Computed values

At the DFT-HSE06 level, MgZn3SeTe3 (space group R3m) shows a theoretical lowest direct bandgap of 2.323 eV.
According to DFT-HSE06, SnSi3 (space group Cmcm) has an average DOS within approximately ±0.2 eV of the Fermi level of 0.069 states/eV per atom.
At the PET-OMAD-S (machine-learned potential) level, Y2PdSi (space group Amm2) (remark: without LO-TO splitting) shows a highest-frequency Γ mode without LO–TO splitting of 289 cm-1.
According to DFT-PBEsol, TiCoCu (space group Cmcm) has a Debye temperature ΘD from the average sound velocity of 419.7 K.
At the DFT-r2SCAN level, IrGe2 (space group Pnnm) shows an enthalpy of formation of -0.2 eV atom⁻¹.
At the CAM-B3LYP level, alpha-sodium aluminate shows a photon energy at which the absorption coefficient reaches 10 μm⁻¹ of 10.43 eV, an optical reflectivity at a wavelength of 589 nm of 4.254 %, an index of refraction at 589 nm of 1.520, a k (589 nm) of 0.000, an index of refraction at 193 nm of 1.584 and a k (193 nm) of 0.000. Experiment gives NaAlO2 (Pna21) a refractive index of 1.566 (at 589 nm).
According to DFT-HSE06, Sr2Fe2OS2F2 (space group I4/mmm) has a V/N of 16 A^3/atom. Experimentally, it has a volume of 16.32 Å³/atom (293 K, diffraction).
At the DFT-r2SCAN level, Cs2CaCd2S4 (space group C2/m) (uniaxially strained by -1.2% along [100]) shows a static εr of 10.